Simulation summary

DFT (r2SCAN) predicts that Ni4Rh2Pt3 in C2/m has a mean atomic volume of 13.1 A^3/atom.
DFT (r2SCAN) gives In12 La4 Ru1 in Im-3m a mean atomic volume of 25.8 A^3/atom.
r2SCAN+rVV10 predicts that Ba1 Tb2 Te4 in Pnma has a mean atomic volume of 35.4 A^3/atom. In the lab, Ba1 Tb2 Te4 (Pnma) shows a volume of 35.22 Å³/atom (diffraction).
DFT (r2SCAN) gives Ga1 Pt6 Zr1 in P4/mmm a mean atomic volume of 15.6 A^3/atom.
DFT (r2SCAN) predicts that CsKRuF6 in Cm has a mean atomic volume of 17.2 A^3/atom.
r2SCAN+rVV10 predicts that C8H12N2O2 in P2_1/c has a mean atomic volume of 8.1 A^3/atom. Experimentally, it has a volume of 8.44 Å³/atom (120 K, diffraction).
r2SCAN+rVV10 gives Ba8IrF2 in C2/m a mean atomic volume of 48.3 A^3/atom.
DFT (r2SCAN) predicts that Ag2Zr(BO3)2 in C2/m has a mean atomic volume of 11.8 A^3/atom.
DFT (r2SCAN) predicts that As4 Ni3 Pd1 Zr3 in Pm has a mean atomic volume of 16.6 A^3/atom.
DFT (r2SCAN) predicts that Ag1 In1 Mn2 S4 in I-42m has a mean atomic volume of 22.9 A^3/atom.
DFT (r2SCAN) gives Na3Bi2ScS6 in C2/m a mean atomic volume of 22.7 A^3/atom.
DFT (r2SCAN) gives Ba2 Cu3 Lu1 O7 in Pmmm a mean atomic volume of 13.1 A^3/atom.
DFT (r2SCAN) gives Co1 Fe1 Gd2 Si2 in P-4m2 a mean atomic volume of 18.0 A^3/atom.
r2SCAN+rVV10 gives C24H18N10O10 in P-1 a mean atomic volume of 9.7 A^3/atom.
r2SCAN+rVV10 gives Dy1 I1 Te1 in Pmmn a mean atomic volume of 37.7 A^3/atom.
DFT (r2SCAN) gives Rh4 Sc2 Y1 Zn1 in R-3m a mean atomic volume of 16.5 A^3/atom.
r2SCAN+U predicts that Al1 Cr1 Ni1 O4 in P4_1 has a mean atomic volume of 9.9 A^3/atom.
r2SCAN+rVV10 gives Ag1 Li2 S4 V1 in P-42m a mean atomic volume of 25.2 A^3/atom.
DFT (r2SCAN) gives Au1 B1 Ni3 Y1 in P6/mmm a mean atomic volume of 13.5 A^3/atom.
DFT (r2SCAN) gives In7GaSn4 in C2/m a mean atomic volume of 27.6 A^3/atom.
r2SCAN+rVV10 gives Cl6 Na1 Pu1 Tl2 in P2_1/c a mean atomic volume of 28.7 A^3/atom.
DFT (r2SCAN) predicts that Li4 Np3 S8 in R-3m has a mean atomic volume of 23.2 A^3/atom.
DFT (r2SCAN) gives Hf1 Mn3 Pt12 in P4/mmm a mean atomic volume of 15.2 A^3/atom.
DFT (r2SCAN) gives Al1 Ba2 Ga4 in P2_1/m a mean atomic volume of 25.7 A^3/atom.
DFT (r2SCAN) predicts that Cs2 O12 Pu3 Th1 in C2/m has a mean atomic volume of 18.1 A^3/atom.
DFT (r2SCAN) predicts that Na5 O6 Te1 in C2/m has a mean atomic volume of 12.4 A^3/atom.
DFT (r2SCAN) predicts that Ag3 Au1 Se3 in P-1 has a mean atomic volume of 22.7 A^3/atom.
DFT (r2SCAN) gives LaEu3V4O16 in C222 a mean atomic volume of 14.2 A^3/atom.
DFT (r2SCAN) gives Ba1 Co1 La1 Mg2 in P4/mmm a mean atomic volume of 28.9 A^3/atom.
DFT (r2SCAN) gives Ge2 H2 Na2 O8 Sn1 in P-1 a mean atomic volume of 11.7 A^3/atom. As measured, it has a volume of 11.45 Å³/atom (diffraction).
DFT (r2SCAN) predicts that Sn1 Zn2 in Cmcm has a mean atomic volume of 18.7 A^3/atom.
DFT (r2SCAN) predicts that FeNiSi2 in Cm has a mean atomic volume of 10.9 A^3/atom.